[r2SCAN+rVV10] Ba2P2S6 in P21/c, monoclinic: volume = 25.5 A^3/atom; vs expt.: volume 25.44 Å³/atom (diffraction)
[r²SCAN] rhombohedral GaMo4S8: volume = 18.0 A^3/atom; vs expt.: GaMo4S8 (F-43m): volume 17.77 Å³/atom (diffraction)
[r²SCAN] CrPdP in P-62m, hexagonal: volume = 14.2 A^3/atom
[r2SCAN+U] Zn0.25Mg0.75V2O4 in I41/a, tetragonal, statistically disordered mixed crystal: volume = 10.7 A^3/atom
[r2SCAN+U] ZnNiP4O12 in C2/c: volume = 11.7 A^3/atom; vs expt.: volume 11.65 Å³/atom (diffraction)
[r2SCAN+rVV10] 4H-NbSe2 in P-6m2: volume = 22.2 A^3/atom; vs expt.: volume 22.24 Å³/atom (diffraction)
[r2SCAN+U] NiTi0.25Mn0.75O3 in R-3, rhombohedral, statistically disordered mixed crystal: volume = 9.6 A^3/atom
[r²SCAN] Mg0.357Zn0.643V2O6 in C2/m, monoclinic, statistically disordered mixed crystal: volume = 11.2 A^3/atom